{"compound": "Mg4PdGa3", "space_group": "Pmm2", "method": "r²SCAN", "theoretical energy gap [eV]": 0.00}
{"compound": "Cu2ZnSnTeSe3", "space_group": "Cm", "method": "HSE", "theoretical energy gap [eV]": 0.53}
{"compound": "Ni6SnTe2", "space_group": "I4mm", "method": "r²SCAN", "theoretical energy gap [eV]": 0.00}
{"compound": "CaGaH5", "space_group": "P21", "method": "HSE", "theoretical energy gap [eV]": 5.26}
{"compound": "Y5In3", "space_group": "P63/mcm", "method": "r²SCAN+rVV10", "theoretical energy gap [eV]": 0.00}
{"compound": "NdP3O9", "space_group": "C2221", "method": "HSE", "remark": "4f levels left out", "theoretical energy gap [eV]": 7.51}
{"compound": "K2ZnSe2", "space_group": "Ibam", "measured": "band gap 3.4 eV (powder, diffuse reflectance)", "method": "r²SCAN", "theoretical energy gap [eV]": 2.79}
{"compound": "InNb3O9", "space_group": "P21/m", "method": "HSE", "theoretical energy gap [eV]": 4.03}
{"compound": "Sc2TiIr5B2", "space_group": "P4/mbm", "method": "GGA-PBEsol", "theoretical energy gap [eV]": 0.00}
{"compound": "Ga2AlAsSe3", "space_group": "Cm", "system": "start: r²SCAN", "method": "GW (G0W0 from r²SCAN)", "theoretical energy gap [eV]": 1.67}
{"compound": "Zn2InSbO6", "space_group": "R3", "method": "r²SCAN", "theoretical energy gap [eV]": 1.94}
{"compound": "AgCuSe2", "space_group": "C2/m", "method": "HSE", "theoretical energy gap [eV]": 0.00}
{"compound": "CdI2-type rhodium ditelluride", "measured": "RhTe2 (phase not stated): band gap 0 eV (a metal, no gap)", "method": "rev-vdW-DF2", "theoretical energy gap [eV]": 0.00}
{"compound": "Ba2HgO2Cl2", "space_group": "C2/m", "method": "optB86b-vdW", "theoretical energy gap [eV]": 3.49}
{"compound": "ScTi8Nb8Sb7O48", "space_group": "P1", "method": "r²SCANh", "theoretical energy gap [eV]": 3.32}
{"compound": "strontium orthoborate", "space_group": "C2/m", "method": "HSE", "theoretical energy gap [eV]": 5.14}
{"compound": "Mg2TeO5", "space_group": "Cmcm", "method": "HSE", "theoretical energy gap [eV]": 4.20}
{"compound": "Pt5Se4", "space_group": "P21/c", "method": "HSE", "theoretical energy gap [eV]": 0.00}
{"compound": "tellurium trioxide", "space_group": "R-3c", "measured": "band gap 3.25 eV (VF3-type rhombohedral (phase I, beta-TeO3), powder)", "method": "HSE", "theoretical energy gap [eV]": 3.08}
{"compound": "Sc16RhAl47", "space_group": "I4/mmm", "method": "r²SCAN", "theoretical energy gap [eV]": 0.00}
{"compound": "AgBiF4", "space_group": "P4/mmm", "method": "an optimally tuned hybrid with spin-orbit coupling", "theoretical energy gap [eV]": 5.59}
{"compound": "Li2HfSe2S", "space_group": "Immm", "method": "G0W0 with spin-orbit coupling", "theoretical energy gap [eV]": 1.88}
{"compound": "Zr2ON2", "space_group": "C2/m", "method": "HSE", "theoretical energy gap [eV]": 2.89}
{"compound": "CaAu6Ge2", "space_group": "P4/mmm", "method": "r²SCAN", "theoretical energy gap [eV]": 0.00}